Computed values

In the lab, CdS (P63mc) shows a volume of 25.12 Å³/atom (diffraction). r2SCAN gives wurtzite CdS (P63mc) a cell volume per atom of 25.4 Å^3/atom.
r2SCAN predicts that TaWSi (Pnma) has a volumetric mass density of 14.13 g/cm3, an E_compound − E_competing phases of 62 meV atom⁻¹, a cohesion energy of 7.25 eV atom⁻¹ and an electronic DOS g(EF) of 0.53 per eV per atom.
PBEsol predicts that Hf2Al3 (Fdd2) has a B0 of 120 GPa.
r2SCAN gives Ba2CuSi (R3m) a shear modulus G of 6 GPa and a Young's modulus (Y) of 17 GPa.
the study of a defect (r2SCAN, against HSE06's band edges, with one trapped carrier's self-interaction removed) predicts that Li on the Zn site in MgZn7O8 (P3m1) has a dopant E_form (mid-gap Fermi level) of 0.76 eV.
r2SCAN gives ZrPd6Au (P4/mmm) a volumetric mass density of 12.18 g/cm3, an E_compound − E_competing phases of 1 meV atom⁻¹, a cohesion energy of 4.71 eV atom⁻¹ and an electronic DOS g(EF) of 0.52 per eV per atom.
When TaB (orthorhombic, Cmcm) is measured, the density is 14.2 g/cm³ (298 K). r2SCAN predicts that TaB (I41/amd) has a volumetric mass density of 14.18 g/cm3, a cohesion energy of 7.94 eV atom⁻¹ and an electronic DOS g(EF) of 0.22 per eV per atom.
r2SCAN predicts that the (314) face of Mn3Co4Al (I4/mmm) has a WF of 4.26 eV.
r2SCAN predicts that the (01-15) face of Mn4Co5Ga (R-3m) has a surface energy of 2.18 J m⁻².
r2SCAN gives TmPt5 (Cmmm) an E_form of -0.75 eV atom⁻¹.
r2SCAN predicts that Pr3Ni (Pnma) has a volumetric mass density of 6.74 g/cm3, an E_compound − E_competing phases of -4 meV atom⁻¹ and an electronic DOS g(EF) of 0.94 per eV per atom.
r2SCAN gives MgCu3 (P63/mmc) a magnetization M of 0.00 μB per atom.
r2SCAN+rVV10 predicts that the (103) face of MgHgSnSe4 (I-4) (remark: may be polar) has a surface energy of 0.58 J m⁻².
r2SCAN+rVV10 gives interstitial Be in Hg2CdTe2S (Cmc21) a ΔM_tot of the cell on adding one Be atom of 0.00 μB.
r2SCAN+rVV10 gives TiV2 (I4/mmm) a cell volume per atom of 15.2 Å^3/atom.
HSE06 predicts that La17TmSc6O36 (P1) has an E_form of -3.58 eV atom⁻¹.